DFT results

[SevenNet-0+D3(BJ) (machine-learned potential)] polar orthorhombic ZrO2(100), film 7.9 angstroms in thickness (remark: doubtful: the cells may differ in a second way, such as a distortion that only some of them made, so their differences needn't come from the stated change): surface energy σ = 1.4 J/m^2 [measured: ZrO2 (monoclinic, P21/c): mean surface energy 1.9 J/m² (surface enthalpy, derived from experimental data)]
[r2SCAN] wurtzite AlSb(11-20) (P6_3mc, #186), film 8.7 angstroms in thickness: calculated electronic band gap = 1.5 eV [measured: bulk AlSb (F-43m): band gap 1.58 eV (indirect)]
[r2SCAN] rhombohedral CrCl3 (R-3) (remark: doubtful): electron effective mass = 2.70 m₀
[PBE] CuRu3 (Pm-3m, #221) (remark: doubtful: it includes the strain energy of another functional's geometry): formation energy from the elements = 0.4 eV atom⁻¹
[RPBE] MnP-type PtSi(100), film 5.7 angstroms in thickness: DOS within ~0.2 eV of EF = 0.569 states/eV per atom
[PBE] HfZrTiCN2 (Amm2, #38): formation energy from the elements = -1.5 eV atom⁻¹
[PBE] Mn2IrAu(110) (P4/mmm, #123), film 5.9 angstroms in thickness (remark: not the ground state): DOS within ~0.2 eV of EF = 0.938 states/eV per atom, spin polarization near the Fermi level = 12.90 %, largest on-site spin moment = 4.216 Bohr magnetons
[PET-MAD-S 1.6 (machine-learned potential)] NaInTe2 (I4/mcm, #140): formation energy from the elements = -0.8 eV atom⁻¹
[PBEsol] Au(111) (Fm-3m, #225), film 9.4 angstroms in thickness: surface energy σ = 1.0 J/m^2 [measured: Au (fcc, Fm-3m): mean surface energy 1.4 J/m² (solid surface tension)]
[PBEsol] HfSnO4 (Cmmm, #65): calculated minimum direct band gap = 2.305 eV
[MACE-MPA-0 (machine-learned potential)] PtAg3 (Pm-3m, #221), neutral platinum on the silver site, 32-atom host supercell, Ag-rich regime: formation enthalpy = 0.1 eV
[LDA] Ag2S (Cmcm, #63) (remark: doubtful: it includes the strain energy of another functional's geometry): formation energy from the elements = 0.0 eV atom⁻¹ [measured: Ag2S (α): formation enthalpy -31.8 kJ/mol, or -0.11 eV/atom (298 K)]
[r2SCAN+rVV10] W4Se7Te (P3m1, #156), substitutional iodine on the selenium site (site 7 of 7), 1-in-21 replacement: unit cell dimension a = 3.339 angstrom, c = 26.79 angstrom, average nearest-neighbor distance at the 3-coordinate dopant site = 2.815 angstrom, change in average atomic volume = 1.004 %
[PBE] wurtzite InN (P6_3mc, #186) (remark: doubtful: it includes the strain energy of another functional's geometry): formation energy from the elements = 0.0 eV atom⁻¹ [measured: formation enthalpy -21 kJ/mol (wurtzite, 298 K)]
[HSE06@PBE] PdF2-type MgF2(001), film 7.4 angstroms in thickness: calculated minimum direct band gap = 7.835 eV [measured: bulk MgF2 (P42/mnm): optical gap 11.8 eV (single crystal, approximate one-photon absorption edge)]
[HSE06] BN (P-6m2), sheet, 2 layers (remark: doubtful): IP = 6.6 eV
[HSE06@PBE] SrCa2F6(110) (Immm, #71), film 13.0 angstroms in thickness: IP = 9.7 eV
[PBE+D3(BJ)] LiZnP (F-43m), (110) surface, 6.1 Å film: IP = 4.3 eV
[PBE] PtPdSi2 (P21/m), (001) surface, 6.1 Å film: mean nearest-neighbor separation = 2.437 angstrom, extent of the slab's atomic coordinates along the surface normal = 4.910 angstrom, min. internuclear distance = 2.407 angstrom
[PBE] Li2NbBiO6(11-20) (R-3, #148), film 7.9 angstroms in thickness: electron affinity (EA) = 6.1 eV
[LDA] zinc-blende AlP (F-43m, #216), substitutional lead on the aluminum site, 1-in-16 replacement: largest on-site spin moment = 0.071 Bohr magnetons
[PBEsol] Zr2InC (P6_3/mmc, #194), substitutional magnesium on the indium site, 12.5% Mg-doped, at a (0001) biaxial strain of -3% (ordered structure's axes): DOS within ~0.4 eV of EF = 0.464 states/eV per atom
[PBEsol] CuAu-ordered InGaP2 (P-4m2), Si substituting for Ga, 12.5% Si: unit cell dimension a = 3.998 angstrom, c = 5.665 angstrom, average nearest-neighbor distance at the 4-coordinate dopant site = 2.299 angstrom, change in average atomic volume = 0.180 %
[PBEsol] WMoAl10 (P312, #149), neutral tungsten on the aluminum site (site 4 of 5), 36-atom host supercell, chemical potentials taken from the elemental phases (remark: doubtful: it includes the strain energy of another functional's geometry): formation enthalpy = 1.1 eV
[PBEsol] Mg2CdZnO4 (P4/mmm, #123), substitutional chlorine on the oxygen site (next to 2 Cd and 4 Mg), 1-in-16 replacement: substitutional energy = 3.9 eV
[PBE+D4] InGaAs2 (P3m1, #156), neutral indium on the arsenic site (next to 3 Ga and 1 In), 36-atom host supercell, chemical potentials taken from the elemental phases (remark: doubtful: it includes the strain energy of another functional's geometry): formation enthalpy = 2.0 eV
[PBEsol] Nb3Au (Pm-3n): volume per atom = 17 Å³ per atom [measured: volume 17.66 Å³/atom (diffraction)]
[PBEsol] Mg2AlNbO6 (R3, #146), neutral oxygen vacancy (site 2 of 2), 40-atom host supercell, chemical potentials taken from the elemental phases (remark: doubtful: it includes the strain energy of another functional's geometry): formation enthalpy = 6.5 eV
[PBE+D3] Ga2TeSe (R3m, #160): calculated electronic band gap = 0.4 eV [measured: GaTe0.5Se0.5 (alloy, monoclinic, C2/m): band gap 1.8 eV (nanostructure, photoluminescence)]
[r2SCAN] chalcopyrite CuTlSe2(110), film 6.2 angstroms in thickness: surface energy σ = 0.4 J/m^2
[vdW-DF-cx] ferroelectric LiNbO3 (R3c), (11-20) surface, 5.1 Å film: IP = 6.2 eV
[PBEsol] LaAlO3 (Imma, #74), neutral oxygen vacancy (site 1 of 2), 40-atom host supercell, chemical potentials taken from the elemental phases (remark: doubtful: it includes the strain energy of another functional's geometry): formation enthalpy = 6.4 eV